Simulation summary

Within PBE+D3(BJ), HfTiBr5Cl3 [P1] (+3% isotropic strain within the (001) plane) is found to have a volume of 30.3 Å³/atom.
SnSbCl [P3m1] (P = 6 GPa) was studied in rVV10, where its volume equals 27.4 Å³/atom.
Within PET-OMAD-S (machine-learned potential), W3MoO12 [R-3] is found to have a volume of 13.2 Å³/atom.
Ga3AlPAs3 [R3m] (+1% isotropic strain within the (0001) plane) was studied in PET-MAD-S 1.6+D3(BJ) (machine-learned potential), where its volume equals 22.2 Å³/atom.
YSc4InN6 [Cm] (uniaxial [010] strain of -4.5%) was studied in r²SCAN, where its volume equals 12.0 Å³/atom.
Within PET-OMat-S (machine-learned potential), LaYO3 [P3m1] is found to have a volume of 15.2 Å³/atom.
Within PBEsol, TiW2CN2 [Amm2] is found to have a volume of 10.0 Å³/atom.
Within PBEsol, CdIn2GeO6 [P-6m2] (at 7.5 GPa) is found to have a volume of 12.3 Å³/atom.
Within LDA, Ga3AsSb2 [Imm2] is found to have a volume of 26.2 Å³/atom.
When unstrained CrTe (P63/mmc) is measured, the volume is 21.31 Å³/atom (diffraction). NiAs-type CrTe [P63/mmc] (+1.2% biaxial strain in the (11-20) plane) was studied in PBEsol, where its volume equals 21.2 Å³/atom.
TiWAl6 [C2/m] was studied in optB88-vdW, where its volume equals 15.4 Å³/atom.
Within LDA, HfVS3Se [P3m1] is found to have a volume of 18.8 Å³/atom.
PdAuSn8 [C222] (+3% uniaxial strain along [010]) was studied in revPBE, where its volume equals 26.7 Å³/atom.
Experimentally, BN (F-43m) has a volume of 5.91 Å³/atom (diffraction). w-BN [P63mc] was studied in PBE, where its volume equals 6.0 Å³/atom.
In the lab, SrTiO3 (Pm-3m) at ambient pressure shows a volume of 11.85 Å³/atom (diffraction). cubic SrTiO3 [Pm-3m] (P = 16 GPa) was studied in PBEsol, where its volume equals 11.0 Å³/atom.
Experimentally, unstrained ZnS (10-layer polytype, P63mc) has a volume of 19.76 Å³/atom (diffraction). Within SevenNet-0 (machine-learned potential), 10H-ZnS [P6_3mc] (+2% isotropic strain within the (10-10) plane) is found to have a volume of 20.7 Å³/atom.
Ni3AuCu2Sn2 [Pm] was studied in PBEsol, where its volume equals 13.9 Å³/atom.
Within MACE-MPA-0 (machine-learned potential), Cu6SeTe5 [P3m1] (P = 1.5 GPa) is found to have a volume of 23.5 Å³/atom.
SnGeSi4 [Imm2] was studied in PET-OMat-S (machine-learned potential), where its volume equals 23.2 Å³/atom.
Within LDA, GeSb2S4 [R3m] is found to have a volume of 21.7 Å³/atom.
Within r²SCAN, Sr2TiRuO6 [I4/m] (uniaxial [001] strain of -1.5%) is found to have a volume of 12.0 Å³/atom.
GaAl2As2Sb [P3m1] was studied in LDA, where its volume equals 24.4 Å³/atom.
Measurements on unstrained InGaO3 (P63/mmc) find a volume of 11.42 Å³/atom (diffraction). Within PBEsol, InGaO3 [Cm] (uniaxial [001] strain of -0.8%) is found to have a volume of 12.0 Å³/atom.
KNaNiF4 [Fmm2] was studied in r²SCAN, where its volume equals 13.8 Å³/atom.